DFT results

Crystal  Symmetry  Case  Theory  Result  lab value
ordered Cd0.25Hg0.25Zn0.5Se  P3m1, No. 156  m/n superlattice, m = 1, n = 1  PBE  density 5.870 g/cm³; mean distance to the nearest neighbour 2.543 Å; lattice constant a 4.218 Å; lattice constant c 13.94 Å; mean distance from Hg to its 4 nearest neighbours 2.672 Å; mean distance from Cd to its 4 nearest neighbours 2.652 Å  -
ordered NaGa0.5Al0.5O2  P-3m1, No. 164  -  PBE  density 3.533 g/cm³; mean distance to the nearest neighbour 2.029 Å; lattice constant a 2.999 Å; lattice constant c 12.47 Å; mean distance from Na to its 2 nearest neighbours 2.109 Å  -
Al2LaYO6  R32, No. 155  m/n superlattice, m = 1, n = 1  PBEsol  density 5.980 g/cm³; mean distance to the nearest neighbour 1.985 Å; lattice constant a 5.315 Å; lattice constant c 12.87 Å; mean distance from La to its 12 nearest neighbours 2.661 Å; mean distance from Y to its 12 nearest neighbours 2.654 Å  -
ordered Cd0.25Mg0.25Zn0.5Se0.5S0.5  P3m1, No. 156  m/n superlattice, m = 4, n = 4  PBEsol  density 4.412 g/cm³; mean distance to the nearest neighbour 2.420 Å; lattice constant a 4.012 Å; lattice constant c 26.43 Å; mean distance from S to its 4 nearest neighbours 2.431 Å; mean distance from Se to its 4 nearest neighbours 2.503 Å  -
NaSbSe2  Pmmn, No. 59  -  r2SCAN  density 4.911 g/cm³; mean distance to the nearest neighbour 2.839 Å; lattice constant a 4.109 Å; lattice constant b 5.768 Å; lattice constant c 8.636 Å; mean distance from Na to its 6 nearest neighbours 3.007 Å  NaSbSe2 (β, NaCl type, high-temperature modification, Fm-3m): density 4.68 g/cm³ (directly measured, not X-ray density)
ordered RhSi0.5Ge0.5  Pmc21, No. 26  m/n superlattice, m = 3, n = 3  r2SCAN  density 8.835 g/cm³; mean distance to the nearest neighbour 2.417 Å; lattice constant a 9.737 Å; lattice constant b 6.358 Å; lattice constant c 5.584 Å; mean distance from Ge to its 8 nearest neighbours 2.610 Å  -
SrPbBiTaO6  Amm2  2 + 2 superlattice  PBEsol  density 7.844 g/cm³; mean distance to the nearest neighbour 2.073 Å; lattice constant a 16.26 Å; lattice constant b 6.238 Å; lattice constant c 6.517 Å; mean distance from Pb to its 3 nearest neighbours 2.387 Å  -
Li2SeO3  Cc, No. 9  -  LDA  density 3.617 g/cm³; mean distance to the nearest neighbour 1.789 Å; lattice constant a 5.240 Å; lattice constant b 8.942 Å; lattice constant c 5.971 Å; β of the conventional cell 112.4 °  -
Cs2AgAuO2  C2/m, No. 12  m/n superlattice, m = 1, n = 1  r2SCAN  density 5.488 g/cm³; mean distance to the nearest neighbour 2.354 Å; lattice constant a 11.16 Å; lattice constant b 5.793 Å; lattice constant c 5.680 Å; β of the conventional cell 96.91 °  -
LaPd2Ga2  P4/nmm, No. 129  -  PBE  density 8.146 g/cm³; mean distance to the nearest neighbour 2.702 Å; lattice constant a 4.435 Å; lattice constant c 10.18 Å; mean distance from Ga to its 4 nearest neighbours 2.559 Å  -
LaTeBr  Pnma, No. 62  -  PBE  density 6.232 g/cm³; mean distance to the nearest neighbour 3.190 Å; lattice constant a 8.202 Å; lattice constant b 4.608 Å; lattice constant c 9.768 Å; mean distance from Br to its 12 nearest neighbours 3.527 Å  -
LaYBr3Cl3  P-6, No. 174  m/n superlattice, m = 1, n = 1  PBEsol  density 4.533 g/cm³; mean distance to the nearest neighbour 2.911 Å; lattice constant a 7.612 Å; lattice constant c 4.189 Å; mean distance from Cl to its 3 nearest neighbours 2.869 Å; mean distance from Br to its 3 nearest neighbours 3.027 Å  -
hexagonal lanthanum(III) chloride  P63/m, No. 176  -  r2SCAN  density 3.792 g/cm³; mean distance to the nearest neighbour 2.954 Å; lattice constant a 7.531 Å; lattice constant c 4.374 Å; mean distance from Cl to its 3 nearest neighbours 2.959 Å  density 3.8 g/cm³, a = 7.483, c = 4.375 Å
ordered PbSnSTe0.5Se0.5  Pmm2, No. 25  m/n superlattice, m = 1, n = 1  PBE  density 6.372 g/cm³; mean distance to the nearest neighbour 2.897 Å; lattice constant a 4.281 Å; lattice constant b 6.163 Å; lattice constant c 9.111 Å; mean distance from Te to its 6 nearest neighbours 3.178 Å  -
Ta4NbVN6  P-6, No. 174  m/n superlattice, m = 1, n = 1  PBEsol  density 12.11 g/cm³; mean distance to the nearest neighbour 2.058 Å; lattice constant a 5.137 Å; lattice constant c 5.707 Å; mean distance from Nb to its 6 nearest neighbours 2.142 Å; mean distance from V to its 6 nearest neighbours 2.105 Å  -
tantalum metal  Im-3m, No. 229  -  PBE  density 16.43 g/cm³; mean distance to the nearest neighbour 2.875 Å; lattice constant a 3.319 Å; mean distance from Ta to its 8 nearest neighbours 2.875 Å  density 16.6 g/cm³ (bulk), a = 3.3 Å (bcc, 298 K)
MnCoP4  P2/m  -  PBEsol  density 5.261 g/cm³; mean distance to the nearest neighbour 2.236 Å; lattice constant a 4.965 Å; lattice constant b 2.687 Å; lattice constant c 5.625 Å; β of the conventional cell 90.10 °  -
MnP-type palladium monogermanide  -  -  PBE  density 8.954 g/cm³; mean distance to the nearest neighbour 2.519 Å; lattice constant a 5.829 Å; lattice constant b 3.606 Å; lattice constant c 6.319 Å; mean distance from Pd to its 10 nearest neighbours 2.766 Å  a = 5.8, b = 3.5 Å (powder, X-ray diffraction, on the paper's own axes)
GaSbAl2N2As2  P3m1  1 + 1 superlattice  PBEsol  density 4.733 g/cm³; mean distance to the nearest neighbour 2.114 Å; lattice constant a 3.822 Å; lattice constant c 11.74 Å; mean distance from Ga to its 3 nearest neighbours 2.254 Å; mean distance from Sb to its 3 nearest neighbours 2.246 Å  -
RuPd  P-3m1, No. 164  m/n superlattice, m = 3, n = 3  PBE  density 11.89 g/cm³; mean distance to the nearest neighbour 2.692 Å; lattice constant a 2.727 Å; lattice constant c 13.50 Å; mean distance from Pd to its 12 nearest neighbours 2.764 Å; mean distance from Ru to its 12 nearest neighbours 2.709 Å  -
WRu2Co  P-6m2, No. 187  -  PBE  density 13.36 g/cm³; mean distance to the nearest neighbour 2.611 Å; lattice constant a 2.740 Å; lattice constant c 8.505 Å; mean distance from W to its 12 nearest neighbours 2.735 Å  -
NbWRe  Cmmm  1 + 1 superlattice  r2SCAN  density 15.89 g/cm³; mean distance to the nearest neighbour 2.719 Å; lattice constant a 4.517 Å; lattice constant b 13.50 Å; lattice constant c 3.173 Å; mean distance from W to its 8 nearest neighbours 2.763 Å  -
Ni2In-type MnNiGe  -  -  PBE  density 8.159 g/cm³; mean distance to the nearest neighbour 2.447 Å; lattice constant a 4.079 Å; lattice constant c 5.262 Å; mean distance from Mn to its 14 nearest neighbours 2.688 Å  a = 4.06 Å (NiAs type)
LaYCF  R-3m, No. 166  m/n superlattice, m = 2, n = 2  PBEsol  density 6.208 g/cm³; mean distance to the nearest neighbour 2.498 Å; lattice constant a 3.597 Å; lattice constant c 37.07 Å; mean distance from La to its 6 nearest neighbours 2.709 Å; mean distance from Y to its 6 nearest neighbours 2.484 Å  -